First-principles data

| Compound | Symmetry | System | Theory | Remark | Computed bandgap energy [eV] | experimental value |
|---|---|---|---|---|---|---|
| W2OF8 | C2/m, #12 | (001) in-plane biaxial strain of +3.6%, no out-of-plane cell relaxation | rVV10 | - | 0.00 | - |
| PbIrF6 | R-3, #148 | - | HSE06 | doubtful | 2.00 | - |
| LiIrS2 | R-3m, #166 | - | HSE06 | - | 2.12 | - |
| FrInS2 | C2/c, #15 | - | HSE06 | doubtful: it relaxed to a cell whose proportions differ from the given one's by over 8% | 3.38 | - |
| ordered In0.5Al0.5P0.75As0.25 | P3m1, #156 | with the lattice vectors of Ga2Al2P3As | HSE06 | - | 1.58 | - |
| Na2O | Fm-3m | - | mBJ | - | 5.30 | - |
| PNO | P32, #145 | - | LDA | - | 5.37 | - |
| Nb6Al2InC3 | Cm, #8 | - | PBEsol | - | 0.00 | - |
| K4OI2 | I4/mmm, #139 | - | r2SCAN0 | - | 3.53 | - |
| MnCo2Al3 | P4/mmm, #123 | - | HSE06 | - | 0.00 | - |
| Ba2Bi2O5 | P21/c, #14 | - | DD-PBE0+SOC | - | 3.26 | - |
| Ta7Mo | P4/mmm, #123 | - | HSE06 | - | 0.00 | - |
| NaAuSe2 | C2/m, #12 | - | HSE06 | - | 0.00 | - |
| TiWS2Te2 | P-6m2, #187 | - | vdW-DF-C09 | - | 0.00 | - |
| ordered Hg0.75Cd0.25S | P-43m, #215 | with the lattice vectors of Hg3ZnS4 | HISS | - | 1.32 | - |
| ordered HfBr2.5Cl0.5 | Amm2, #38 | - | HSE06+D3(BJ) | - | 0.68 | - |
| MgGeN2 | R-3m, #166 | (10-10) in-plane biaxial strain of -3%, no out-of-plane cell relaxation | r2SCANh | - | 4.03 | MgGeN2 (Pna21): band gap 4.28 eV (film, optical transmittance) |
| NbFeP | F-43m, #216 | - | HSE06 | - | 1.28 | - |
| ZrTiCu | I4mm | - | MS-B86bl | - | 0.00 | - |
| AgYZn4 | P6/mmm, #191 | - | r²SCAN | - | 0.00 | - |
| chalcopyrite CdSiP2 | - | - | mTASK | - | 2.34 | band gap 2.2 eV (chalcopyrite, 0 K) |
| Cd2MgS2Te | P3m1, #156 | - | HSE06 | - | 1.01 | - |
| Li2PbGeS4 | I-42m, #121 | with the lattice vectors of Li2PbGeSe4 | HSE06 | - | 2.95 | unstrained Li2PbGeS4 (I-42m): band gap 2.41 eV |
| TaNb2Co2Mo | Cmmm | - | HSE06 | - | 0.00 | - |